Computed values

Task: estimate the r²SCAN+rVV10+SOC result for a neutral barium vacancy defect (next to 6 Au, 1 Ba and 6 Ge) in Ba4Au5Ge3 in Cm (calculated in a cell of 36 atoms).
Answer: density of states within about 0.4 eV of the Fermi level 0.397 states/eV per atom

Task: estimate the DFT-PBEsol result for neutral rhodium on the niobium site in NbRhCo4 in F-43m (calculated in a cell of 24 atoms).
Answer: density of states within about 0.4 eV of the Fermi level 1.333 states/eV per atom, spin polarisation near the Fermi level -50.24 %, net spin moment of the cell 25.78 μB and largest spin moment on one atom 1.571 μB

Q: What does DFT-PBEsol give for the (110) surface of FeNiZn2 in P4/mmm (7.4 Å film)?
A: The calculated band gap is 0.00 eV.

Q: What does r²SCAN+rVV10 give for CaCu8As4 (101) in I4/m (10.7 Å thick film)?
A: The work function is 4.96 eV.

Q: What does DFT-HSE06 give for a substitutional vanadium impurity at the gold site in fluorite-type AuIn2 (1 out of 8)?
A: The substitution energy is 1.36 eV.

Q: What does BEEF-vdW give for Ti substituting for V in V2OF4 in P-1 (1 in 8)?
A: The net spin moment of the cell is 15 μB and the largest spin moment on one atom is 2.493 μB.

Task: estimate the r²SCAN+rVV10 result for TiNi2Si3 in I4/mmm.
Answer: density of states within about 0.4 eV of the Fermi level 0.428 states/eV per atom

Q: What does DFT-r2SCAN give for a neutral P vacancy (9-fold site) in MgMn6P4 in P-6m2 (33-atom cell)?
A: The mean outward shift of the defect site's first shell of neighbours is -0.074 Å and the largest shift of a host atom is 0.179 Å.

Q: What does optB88-vdW give for the (010) surface of ZnInNO in Pmc21 (5.8 Å film) (remark: doubtful: it includes the strain energy of another functional's geometry)?
A: The surface energy is 0.76 J/m2.

Experiment gives undoped GaSe (R3m) a band gap of 2.0 eV.
Task: estimate the DFT (LDA) result for Co substituting for Se (site 2 of 2) in gamma-GaSe in R3m (1 in 14).
Answer: calculated widest gap near the Fermi level 0.458 eV and calculated gap between filled and empty levels 0.000 eV

Q: What does PET-OMAD-S (machine-learned potential) give for the (110) surface of Ba8Pt3Pd2 in C2/m (22.9 Å film)?
A: The surface energy is 0.34 J/m2.

Q: What does DFT-PBEsol give for a neutral Al-on-P antisite (site 7 of 8) in Ga3Al5P8 in R3m (48-atom cell, from the pure elements)?
A: The defect formation energy is 4.01 eV.